ordered Mo0.25W0.75O3 [No. 229] by CHGNet 0.3.0 (machine-learned potential) -> average volume per atom 14.4 Å³ per atom
O2V(R) by LDA -> average volume per atom 9.3 Å³ per atom; vs lab value: volume = 9.77 Å³/atom (diffraction)